Computed values

compound, symmetry, case, functional, result, experimental value
orthorhombic LuBi2InS6, #31, -, "the study of doping limits (r2SCAN+rVV10, against HSE06's band edges)", CBM energy minus n-type Fermi-level pinning energy 0.03 eV, -
orthorhombic Al2SnO4, #40, N on the O site, "the study of a defect (r2SCAN, against HSE06's band edges, with one trapped carrier's self-interaction removed)", "defect formation energy (DFE) with E_F at the center of the band gap, under defect-favoring growth conditions 2.17 eV", -
rhombohedral Ir3Pt5P3, #160, -, r2SCAN, density 16.20 g/cc; ΔE vs. competing phases 90 meV per atom; E_coh 5.77 eV atom⁻¹; electronic DOS g(E_F) 0.35 per eV per atom, -
monoclinic Ti9Nb9Zn17Ga37, #5, NM calculation, r2SCAN, volume 15.2 Å3/atom, -
cubic MgTe, #223, -, r2SCAN, ΔE_f -0.95 eV atom⁻¹, "MgTe (P63mc): formation enthalpy -208 kJ/mol (powder, tabulated experimental enthalpy)"
monoclinic NaScTi2Se2S4, #12, -, HSE06, computed E_gap 1.11 eV, -
trigonal ZnSe, #164, -, HSE06, computed E_gap 2.92 eV, ZnSe (F-43m): band gap 2.7 eV (p-type)
La3Ir4, R-3, -, r2SCAN, magnetization M 0.00 Bohr magnetons per atom, -
Ba3TiS5, I4/mcm, element: Ti, r2SCAN+U (U by linear response), "r2SCAN+U band gap (own U, no V) 1.73 eV", -
tetragonal Ba5Sn4O13, #139, -, HSE06, computed E_gap 2.91 eV, -
Sc17GaTe9S18, Imm2, -, HSEsol, ΔE_f -1.82 eV atom⁻¹, -
monoclinic CoSi2O5, #12, -, r2SCAN+U+rVV10, density 2.79 g/cc; ΔE vs. competing phases 92 meV per atom, -